Simulation summary

According to optB88-vdW, Cu2GeS3 [Imm2] (-1.2% uniaxial strain along [001]) has a DOS within ~0.2 eV of EF of 0.092 states/eV per atom.
At the HLE17 level, 1T-TiSe2 [P-3m1] shows a DOS within ~0.2 eV of EF of 0.247 states/eV per atom and a mean Fermi velocity ⟨vF⟩ of 2.600 10⁵ m/s.
According to WC, YNbGe [P4/nmm, tetragonal] (remark: doubtful: it includes the strain energy of another functional's geometry) has a formation energy of -0.70 eV/atom.
According to r2SCAN+D3(BJ)-ATM, Cd5S3SeTe [R3m, rhombohedral] has a cell volume per atom of 27.5 Å^3/atom.
According to r2SCAN+D3(BJ), B4Se4ClF3 [Amm2, orthorhombic] has a formation energy of -1.14 eV/atom.
According to LDA, CdSnBi2 [I-42d] has a bulk modulus of 40 GPa.
According to r2SCAN+rVV10, YSc5WO12 [P1, triclinic] (remark: doubtful) has a conduction-band effective mass of 4.29 mₑ.
At the SevenNet-l3i5 (machine-learned potential) level, Ba2Mn2Ni2SbAs3 [C2, monoclinic] shows a G_Hill of 16.00 GPa, a polycrystalline Young's modulus (Hill) of 43.10 GPa, a largest normal-mode wavenumber at the simulation cell's Brillouin-zone center of 221.1 cm⁻¹, a Poisson's ratio νH in the Hill approximation of 0.347, a longitudinal sound velocity vl (polycrystalline) of 3.269 km/s and a vt (polycrystal) of 1.583 km/s.
According to r2SCAN, CaCu4In [F-43m, cubic] has a cell parameter a of 7.186 Å, a crystal density of 7.323 g/cm^3 and an average distance from each atom to its closest neighbor of 2.677 Å.
At the PBEsol level, GaAl2N3 [I-4m2, tetragonal] (-1.5% uniaxial strain along [001]) shows a cell volume per atom of 10.7 Å^3/atom.
At the PBEsol level, CaIn2O4 [Fd-3m, cubic] shows a cell volume per atom of 14.2 Å^3/atom.
According to r2SCAN, Cu2Sb-type MnAlGe [P4/nmm, tetragonal] (+2% biaxial strain in the (110) plane) has a cell parameter a of 3.885 Å, a c of 6.097 Å, a crystal density of 5.578 g/cm^3, an average distance from each atom to its closest neighbor of 2.562 Å, a distance from aluminum to the closest atom in its first coordination shell of 2.545 Å and a longest Al–neighbour distance in the first coordination sphere of 2.785 Å. Experiment gives unstrained MnAlGe (tetragonal, P4/nmm) a = 3.91, c = 5.943 Å (X-ray diffraction) and a density of 5.65 g/cm³.
At the LDA level, MgScCu2 [Fm-3m] (remark: without LO-TO splitting) shows a highest optical phonon frequency at Γ of 286 cm⁻¹.
At the HSE06 level, LuCo3B2 [P6/mmm, hexagonal] shows a DOS within ~0.2 eV of EF of 0.301 states/eV per atom.
At the r2SCAN level, SrCu2O2 [I41/amd, tetragonal] shows a softest optical mode frequency at q = 0 (negative if unstable) of 56.83 cm⁻¹.
At the r2SCAN level, Ce2PdZnO6 [R-3, rhombohedral] (remark: doubtful: the cell is unstable against strain in DFT) shows a bulk modulus of 59 GPa.
According to LDA+U, LiFeF6 [R-3, rhombohedral] (remark: doubtful: it relaxed to a cell whose proportions differ from the given one's by over 8%) has a magnetic moment per atom of 0.38 μB/atom.
At the r2SCAN level, CaZnLaAg [P4mm] (remark: doubtful) shows a mean Fermi velocity ⟨vF⟩ of 3.335 10⁵ m/s.
At the r2SCAN level, MgCdHgS3 [P-4m2, tetragonal] shows a formation energy of -0.90 eV/atom.
According to r2SCAN, ordered Mg0.25Zn0.75O [R-3m, rhombohedral] has a theoretical bandgap energy of 2.23 eV. As measured, Mg0.25Zn0.75O (alloy, P63mc) has a band gap of 3.83 eV (film, optical absorption).
According to PBEsol, Zn2AlBiO6 [R3] (-1% biaxial strain in the (11-20) plane) has a softest optical mode frequency at q = 0 (negative if unstable) of 122.5 cm⁻¹.
At the r2SCAN level, Mg6ZnSn [Amm2, orthorhombic] shows a DOS within ~0.2 eV of EF of 0.349 states/eV per atom.
At the PBEsol level, Hf2RuAl3 [R-3m] (remark: without LO-TO splitting) shows a highest optical phonon frequency at Γ of 485 cm⁻¹.
According to PBEsol, NaPtPS4 [I4/mcm, tetragonal] has an elastic stiffness c33 of 159.4 GPa, an elastic stiffness c44 of 8.27 GPa, a largest normal-mode wavenumber at the simulation cell's Brillouin-zone center of 571.5 cm⁻¹, a Poisson's ratio νH in the Hill approximation of 0.262, a longitudinal sound velocity vl (polycrystalline) of 3.268 km/s and a vt (polycrystal) of 1.856 km/s.
According to PBEsol, KZn4Sb3 [P4/mmm, tetragonal] has a theoretical bandgap energy of 0.00 eV.
At the PBEsol level, AgCuBi2S2Te2 [C2, monoclinic] (remark: doubtful: the gap is so narrow that the bands may be crossed or inverted) shows a theoretical bandgap energy of 0.08 eV.
At the LDA level, YbNi2Si2 [I4/mmm, tetragonal] (+1.5% biaxial strain in the (100) plane) shows a DOS within ~0.2 eV of EF of 0.583 states/eV per atom, an elastic strain energy of 4.494 meV atom⁻¹ and an avg. in-plane stress (+ = tension) of 3.413 GPa.
According to PBEsol, LiTaIrGa [F-43m, cubic] has a softest optical mode frequency at q = 0 (negative if unstable) of 170.6 cm⁻¹, a relative permittivity εr (electronic contribution, averaged over directions) of 20.18, a long-wavelength index of refraction (isotropic average) of 4.493 and a linear birefringence (e-ray index minus o-ray index) of 0.000.
At the r2SCAN level, Ba2IrBiO6 [P-1] (remark: doubtful) shows a DOS within ~0.2 eV of EF of 0.323 states/eV per atom, a spin polarization near the Fermi level of -99.79 % and a largest on-site spin moment of 0.994 μB.
At the HSE06 level, BaBiBS4 [C2/m] shows a theoretical bandgap energy of 2.78 eV. When it is measured, the band gap is 2.34 eV (experimental value quoted from Geng et al.).
At the SG4 level, PtAl5 [I4/mcm, tetragonal] shows a cell volume per atom of 16.6 Å^3/atom.
At the LDA level, rhombohedral Ni3C shows a theoretical bandgap energy of 0.00 eV.